Simulation summary

Within r2SCAN+rVV10, FeGe2 in I4/mcm (-2.4% uniaxial strain along [001], other dimensions held) is found to have a density of states within about 0.2 eV of the Fermi energy of 0.384 states/eV per atom, a spin polarisation near the Fermi level of -2.86 % and a max. atomic spin moment m_s of 1.884 Bohr magnetons. When unstrained FeGe2 (tetragonal Al2Cu type, I4/mcm) is measured, the ordered moment is 1.2 μB (for Fe).

Rh1 V8 in I4/mmm (under uniaxial strain of +2.4% in the [001] direction, other dimensions fixed) was studied in r2SCAN+SOC, where its density of states within about 0.2 eV of the Fermi energy equals 1.115 states/eV per atom.

Within HSE06, As2 In3 N1 in P3m1 is found to have a density of states within about 0.2 eV of the Fermi energy of 0.079 states/eV per atom.

As2 Bi1 In4 N1 in R3m was studied in HSE06, where its density of states within about 0.2 eV of the Fermi energy equals 0.102 states/eV per atom.

Within PBEsol, Al1 O1 Sc3 in P63/mmc is found to have a density of states within about 0.2 eV of the Fermi energy of 1.049 states/eV per atom, a Voigt–Reuss–Hill shear modulus of 65.29 GPa, a polycrystalline Young's modulus (Hill) of 159.3 GPa, an elastic constant C11 of 188.3 GPa, an elastic constant C12 of 51.82 GPa and an elastic constant C13 of 41.92 GPa.

B19 TiPd in Pmma was studied in WC, where its density of states within about 0.2 eV of the Fermi energy equals 1.183 states/eV per atom and its average v_F equals 2.985 10⁵ m/s.

Ir2 Li1 Zr1 in P4/mmm was studied in PBEsol, where its density of states within about 0.2 eV of the Fermi energy equals 0.547 states/eV per atom, its Voigt–Reuss–Hill shear modulus equals 70.20 GPa, its polycrystalline Young's modulus (Hill) equals 187.3 GPa, its elastic constant C11 equals 267.0 GPa, its elastic constant C12 equals 121.9 GPa and its elastic constant C13 equals 170.5 GPa.

PtSb2 in Fm-3m was studied in WC, where its density of states within about 0.2 eV of the Fermi energy equals 0.339 states/eV per atom.